{"compound": "orthorhombic Co2NiSi6 (cobalt nickel silicide)", "space_group": "Immm", "system": "(100) surface, thickness t = 7.5 Å", "method": "DFT (PBEsol)", "density of states within about 0.2 eV of the Fermi level [states/eV per atom]": 0.515}
{"compound": "cubic LiSrTiH6 (lithium strontium titanium hydride)", "space_group": "F-43m", "system": "point defect Sn_Ti, 1 of 4 replaced", "method": "DFT (PBEsol)", "net spin moment of the cell [μB]": 4, "largest spin moment on one atom [μB]": 0.940}
{"compound": "SnPb2Ge3", "space_group": "I-4m2", "system": "neutral Ge-on-Sn antisite, 30-atom cell, from the pure elements", "method": "DFT-LDA", "remark": "doubtful: it includes the strain energy of another functional's geometry", "formation energy [eV]": 0.21}
{"compound": "cubic ordered Sn0.125Si0.875", "space_group": "P-43m", "system": "point defect Ga_Si (next to 4 Si), 1 of 28 replaced", "method": "PET-MAD-S 1.6 (machine-learned potential)", "substitution energy [eV]": 0.03}
{"compound": "Al2B3N4P", "space_group": "Cm", "system": "neutral N vacancy (next to 2 B), 30-atom cell, from the pure elements", "method": "DFT (PBEsol)", "formation energy [eV]": 4.53}
{"compound": "SiO2", "space_group": "Pna21", "system": "(010) surface, 10.7 Å film", "method": "DFT-LDA", "remark": "doubtful: it includes the strain energy of another functional's geometry", "surface energy [J/m²]": 2.07, "measured": "SiO2 (phase not stated): mean surface energy 0.287 J/m²"}
{"compound": "tetragonal Ti-V-Cu-In compound TiVCu3In3", "space_group": "P4mm", "method": "revPBE", "density of states within about 0.4 eV of the Fermi level [states/eV per atom]": 0.727}
{"compound": "CaCo2As2", "space_group": "I4/mmm", "system": "neutral As-on-Co antisite, 25-atom cell", "method": "DFT (PBEsol)", "density of states within about 0.4 eV of the Fermi level [states/eV per atom]": 0.646, "spin polarisation near the Fermi level [%]": -2.45, "net spin moment of the cell [μB]": 4.563, "largest spin moment on one atom [μB]": 0.631}
{"compound": "rhombohedral GaTlPAs", "space_group": "R3m", "method": "HSE06 hybrid DFT", "calculated smallest direct gap [eV]": 0.333}
{"compound": "alpha-lead(II) oxide", "system": "isolated sheet, 1-layer slab", "method": "RPBE", "calculated band gap [eV]": 2.61, "measured": "bulk PbO (tetragonal alpha-PbO, P4/nmm): band gap 1.9 eV (optical measurement)"}
{"compound": "rock-salt niobium monocarbide (001) surface", "space_group": "Fm-3m", "system": "thickness t = 4.4 Å", "method": "DFT (PBEsol)", "surface energy [J/m²]": 1.83, "measured": "NbC (Fm-3m): mean surface energy 2.35 J/m²"}
{"compound": "β-germanium nitride", "space_group": "P6_3/m", "system": "neutral point defect N_i, 28-atom host supercell, N-rich regime", "method": "DFT (PBE)", "remark": "doubtful: it includes the strain energy of another functional's geometry", "formation energy [eV]": 3.87}
{"compound": "cubic hafnium silicate (110) surface", "space_group": "F-43m", "system": "thickness t = 8.7 Å", "method": "DFT (PBEsol)", "mean distance to the nearest neighbour [Å]": 1.669, "distance between the film's outermost nuclei [Å]": 8.676, "shortest distance between two atoms [Å]": 1.544}
{"compound": "trigonal Ba3SrNb2O9 (barium strontium niobium oxide)", "space_group": "P-3m1", "system": "point defect Ti_Nb, 1 of 4 replaced", "method": "DFT (PBE)", "lattice constant a [Å]": 5.976, "lattice constant c [Å]": 7.780, "mean distance from the doped site to its 3 nearest neighbours [Å]": 1.846, "change in volume per atom [%]": -0.519}
{"compound": "Al-Ag compound Al3Ag", "system": "slab cut parallel to the (111) plane, about 9 Å thick, with tin in place of the outermost silver", "method": "DFT (PBEsol)", "work function [eV]": 4.24}
{"compound": "CsCl-type ruthenium monosilicide", "system": "neutral point defect C_i, 32-atom host supercell", "method": "DFT (PBEsol)", "remark": "doubtful", "density of states within about 0.4 eV of the Fermi level [states/eV per atom]": 0.279}
{"compound": "cubic Nb-Pb-Sn compound Nb6PbSn", "space_group": "Pm-3", "system": "neutral point defect V_Sn, 32-atom host supercell", "method": "DFT (PBE)", "mean outward shift of the defect site's first shell of neighbours [Å]": -0.042, "largest shift of a host atom [Å]": 0.043}
{"compound": "monoclinic ordered BiSbSe0.5S0.5Te2", "space_group": "Cm", "system": "isolated sheet, 2 monolayers", "method": "PBE+D3(BJ)", "remark": "doubtful", "ionization energy [eV]": 5.62}
{"compound": "monoclinic GaInAlSe2S", "space_group": "Cm", "method": "PET-OMat-S+D3(BJ) (machine-learned potential)", "shear modulus (Hill average) [GPa]": 15.61, "Young's modulus (Hill average) [GPa]": 39.34, "highest zone-centre vibration of the computed cell [cm⁻¹]": 412.1, "energy of mixing from In2GaSe2S and Al2GaSe2S in the Cm structure [meV/atom]": -19.48}
{"compound": "monoclinic ordered NiGe0.5Si0.5", "space_group": "P2_1/m", "system": "neutral point defect V_Ni (site 1 of 2), 32-atom host supercell, chemical potentials taken from the elemental phases", "method": "PET-OMat-S (machine-learned potential)", "formation energy [eV]": 1.62}
{"compound": "rhombohedral PtCoSi4 (platinum cobalt silicide)", "space_group": "R-3m", "method": "rev-vdW-DF2", "calculated band gap [eV]": 0.00}
{"compound": "monoclinic NiPtGeSi (010) surface", "space_group": "P2_1/m", "system": "thickness t = 5.4 Å", "method": "DFT (PBE)", "calculated band gap [eV]": 0.00}
{"compound": "monoclinic TaWS4 (tantalum tungsten sulfide)", "space_group": "C2/m", "system": "isolated sheet, 1-layer slab", "method": "PET-OMat-S (machine-learned potential)", "remark": "doubtful: it includes the strain energy of another functional's geometry", "formation energy [eV per atom]": -0.94}
{"compound": "BiSbTe3", "space_group": "P2/m", "method": "PBE+D3(BJ)", "volume [Å³ per atom]": 32.4}
{"compound": "rhombohedral Li2NbOsO6 (lithium niobium osmium oxide)", "space_group": "R3", "system": "point defect Pd_Li (site 1 of 2), 1 of 8 replaced", "method": "optB88-vdW", "density of states within about 0.4 eV of the Fermi level [states/eV per atom]": 0.473}
{"compound": "monoclinic ordered Mg0.25Cd0.25Zn0.5O", "space_group": "Pm", "method": "HSE06@PBE", "calculated widest gap near the Fermi level [eV]": 2.243, "calculated gap between filled and empty levels [eV]": 2.243}
{"compound": "trigonal ZnAu2SiO4", "space_group": "P-3m1", "method": "r2SCAN meta-GGA", "remark": "doubtful", "density of states within about 0.4 eV of the Fermi level [states/eV per atom]": 0.518}
{"compound": "orthorhombic YVSi2 (yttrium vanadium silicide)", "space_group": "Pmc2_1", "method": "DFT (PBE)", "volume [Å³ per atom]": 17.4}
{"compound": "ilmenite NaSbO3", "space_group": "R-3", "method": "PET-MAD-S 1.6 (machine-learned potential)", "volume [Å³ per atom]": 13.0, "measured": "volume 12.92 Å³/atom (diffraction)"}
{"compound": "Ti3CrFe4S8", "space_group": "P-3m1", "method": "SevenNet-l3i5 (machine-learned potential)", "remark": "doubtful: it relaxed to a cell whose proportions differ from the given one's by over 8%", "shear modulus (Hill average) [GPa]": 52.88, "Young's modulus (Hill average) [GPa]": 140.3, "elastic constant C11 [GPa]": 169.1, "elastic constant C12 [GPa]": 95.36, "elastic constant C13 [GPa]": 125.5, "elastic constant C33 [GPa]": 217.8}
{"compound": "ThSiO4", "space_group": "I41/amd", "method": "PET-OMat-S (machine-learned potential)", "volume [Å³ per atom]": 13.7, "measured": "volume 13.43 Å³/atom (diffraction)"}
{"compound": "HfNbCN", "space_group": "R3m", "system": "Bi substituting for Nb, 1 in 7", "method": "SevenNet-l3i5 (machine-learned potential)", "substitution energy [eV]": 6.10}